{"formula": "NiAs-type PtSn", "xc": "PET-OMat-S (machine-learned potential)", "lowest optical phonon at the zone centre (negative if imaginary) [cm⁻¹]": 76.25}
{"formula": "NaNbS2", "sg": "P-6m2", "xc": "PET-MAD-S 1.6 (machine-learned potential)", "mean lattice thermal conductivity at 300 K [W/(m K)]": 15.87, "lattice thermal conductivity across the c axis at 300 K [W/(m K)]": 20.79, "lattice thermal conductivity along the c axis at 300 K [W/(m K)]": 6.020, "mean lattice thermal conductivity at 300 K with a single isotope of each element [W/(m K)]": 15.93}
{"formula": "NbTiCN", "sg": "P2/m", "xc": "PET-OMat-S (machine-learned potential)", "remark": "without LO-TO splitting", "highest zone-center phonon frequency [cm-1]": 641}
{"formula": "MgCd2Hg3Te6", "sg": "P3m1", "xc": "DFT (PBEsol)", "bulk modulus [GPa]": 40}
{"formula": "CoGe", "sg": "Pnma", "case": "-3% biaxial strain in the (010) plane", "xc": "HSE06 hybrid DFT", "volume [Å³/atom]": 12.5}
{"formula": "BaAl2As2", "sg": "R-3m", "xc": "DFT (PBEsol)", "density of states within about 0.2 eV of the Fermi level [states/eV per atom]": 0.099}
{"formula": "Ta4Mo", "sg": "R-3m", "case": "+2.25% [11-20] uniaxial strain", "xc": "r2SCAN meta-GGA", "lattice constant a [Å]": 4.612, "lattice constant c [Å]": 14.11, "density [g/cm³]": 15.47, "mean distance to the nearest neighbour [Å]": 2.753, "shortest distance from Ta to its first shell of neighbours [Å]": 2.735, "longest distance from Ta to its first shell of neighbours [Å]": 3.269}
{"formula": "YAlGa", "sg": "P-6m2", "xc": "PET-OMat-S (machine-learned potential)", "shear modulus (Hill average) [GPa]": 43.01, "Young's modulus (Hill average) [GPa]": 106.4, "elastic constant C11 [GPa]": 155.5, "elastic constant C12 [GPa]": 34.01, "elastic constant C13 [GPa]": 58.79, "elastic constant C33 [GPa]": 60.21}
{"formula": "VIr2Zn", "sg": "P4/mmm", "case": "-1% biaxial strain in the (001) plane", "xc": "PET-OMat-S (machine-learned potential)", "energy relative to the unstrained cell [meV/atom]": 2.498, "mean in-plane stress, positive in tension [GPa]": -2.919}
{"formula": "MgCd3S3Se", "sg": "Pm", "xc": "r2SCAN meta-GGA", "formation energy [eV/atom]": -1.01}
{"formula": "MnCuZn6", "sg": "P4/mmm", "xc": "HSE06 hybrid DFT", "theoretical band gap [eV]": 0.00}
{"formula": "SrCaAuBi", "sg": "F-43m", "xc": "BEEF-vdW", "hole mass (harmonic mean over directions) [m_e]": 0.162, "shear modulus (Hill average) [GPa]": 19.14, "Young's modulus (Hill average) [GPa]": 48.49, "elastic constant C11 [GPa]": 77.29, "elastic constant C12 [GPa]": 13.29}
{"formula": "Pt3Au2", "sg": "R-3m", "xc": "r2SCAN+SOC", "remark": "doubtful: it includes the strain energy of another functional's geometry", "formation energy [eV/atom]": 0.03}
{"formula": "WMoGe4", "sg": "C2/m", "xc": "r2SCAN meta-GGA", "mean distance from the W site to its 10 nearest neighbours [Å]": 2.711}
{"formula": "RhAu", "sg": "I41/amd", "case": "on the lattice of RhPt", "xc": "HISS", "remark": "without LO-TO splitting", "highest zone-center phonon frequency [cm-1]": 246}
{"formula": "NaLi2Sb", "sg": "Fm-3m", "xc": "HSE06 hybrid DFT", "volume [Å³/atom]": 19.6}
{"formula": "MgAu3In2", "sg": "P-3m1", "xc": "DFT (PBEsol)", "remark": "doubtful: it relaxed to a cell whose proportions differ from the given one's by over 8%", "formation energy [eV/atom]": -0.29}
{"formula": "Sr2MgTeO6", "sg": "C2/m", "xc": "DD-RSH-CAM", "theoretical band gap [eV]": 6.38}
{"formula": "SrCa3O4", "sg": "Pm-3m", "case": "+1% isotropic strain within the (001) plane", "xc": "HSE06 hybrid DFT", "theoretical smallest direct gap [eV]": 4.945}
{"formula": "NbRh7", "sg": "Fm-3m", "xc": "r2SCAN meta-GGA", "volume [Å³/atom]": 14.1}
{"formula": "Ga2Al2N3As", "sg": "P3m1", "xc": "r2SCAN meta-GGA", "volume [Å³/atom]": 13.2}
{"formula": "BaSr3Mg2Sb4", "sg": "Cm", "xc": "r2SCAN meta-GGA", "mean distance from the Sb site to its first shell of neighbours [Å]": 3.165}
{"formula": "tetragonal ZrOS", "experiment": "ZrOS (P213): volume 15.40 Å³/atom (diffraction)", "xc": "HISS+SOC", "volume [Å³/atom]": 13.5}
{"formula": "OsSi4P4", "sg": "P1", "case": "+1.5% [010] uniaxial strain", "xc": "DFT (PBEsol)", "volume [Å³/atom]": 16.8}
{"formula": "MgNi2In", "sg": "P4/mmm", "xc": "HSE06 hybrid DFT", "volume [Å³/atom]": 14.4}
{"formula": "RbNaPH", "sg": "P3m1", "xc": "WC", "lowest optical phonon at the zone centre (negative if imaginary) [cm⁻¹]": 86.31}
{"formula": "BiGaO3", "sg": "R-3", "xc": "r2SCAN+D3(BJ)", "hole mass (harmonic mean over directions) [m_e]": 1.511}
{"formula": "NiAg3", "sg": "I4/mmm", "xc": "r2SCAN meta-GGA", "density [g/cm³]": 10.25, "mean distance to the nearest neighbour [Å]": 2.789, "lattice constant a [Å]": 3.982, "lattice constant c [Å]": 7.814, "mean distance from the Ag site to its 12 nearest neighbours [Å]": 2.798}
{"formula": "BaYCuS3", "sg": "Cmcm", "case": "+3.38% [001]/[010] shear strain", "xc": "r2SCAN meta-GGA", "lowest optical phonon at the zone centre (negative if imaginary) [cm⁻¹]": 64.32, "mean electronic relative permittivity": 6.025, "long-wavelength refractive index (mean over directions)": 2.455}
{"formula": "Ru4NiPdAl4", "sg": "Amm2", "xc": "BEEF-vdW", "density of states within about 0.4 eV of the Fermi level [states/eV per atom]": 1.070}
{"formula": "TiPd3Zn2", "sg": "P4/mmm", "xc": "MACE-MPA-0 (machine-learned potential)", "shear modulus (Hill average) [GPa]": 51.44, "Young's modulus (Hill average) [GPa]": 136.9, "elastic constant C11 [GPa]": 189.2, "elastic constant C12 [GPa]": 97.01, "elastic constant C13 [GPa]": 113.0, "elastic constant C33 [GPa]": 191.0}
{"formula": "TiSn3S3Se5", "sg": "P3m1", "xc": "LDA (VWN)", "theoretical smallest direct gap [eV]": 0.342}